Computed values

Crystal & Space group & System & Functional & Remark & Highest zone-center phonon frequency [cm⁻¹] & experimental value \\
\hline
AlB3N4 & R3m, rhombohedral & 3 GPa & PBE & without LO-TO splitting & 1213 & - \\
ordered Ge0.5Sn0.5V2C2 & P3m1, trigonal & - & MACE-MPA-0 (machine-learned potential) & without LO-TO splitting & 588 & - \\
WMoS2Se2 & P-6m2 & +2% uniaxial strain along [1-100] & PBE+D3(BJ) & without LO-TO splitting & 420 & - \\
Ta4MoC5 & C2/m, monoclinic & - & PET-OMAD-S (machine-learned potential) & without LO-TO splitting & 702 & - \\
SrSnTi2O6 & I-42m, tetragonal & - & PBE & without LO-TO splitting & 773 & - \\
AlP & P63/mmc, hexagonal & - & LDA & without LO-TO splitting & 545 & - \\
Pb3Si & P3m1, trigonal & - & PBE & without LO-TO splitting & 245 & - \\
PdNi3Ge4 & P21/m & - & MACE-MPA-0 (machine-learned potential) & without LO-TO splitting & 254 & - \\
antifluorite Mg2Sn & Fm-3m & at 1 GPa & PBEsol & without LO-TO splitting & 240 & Mg2Sn (antifluorite, Fm-3m) at ambient pressure: highest zone-centre phonon 221 cm⁻¹ (ceramic, 300 K, Raman spectroscopy) \\
PbSnSTe & R3m & at 2 GPa & PBE & without LO-TO splitting & 164 & - \\
ordered Sn0.125Si0.375Ge0.5 & Amm2, orthorhombic & -3% (001) biaxial strain & CHGNet 0.3.0 (machine-learned potential) & without LO-TO splitting & 290 & - \\
AuGaS2 & P3m1 & - & MACE-MPA-0 (machine-learned potential) & without LO-TO splitting & 331 & - \\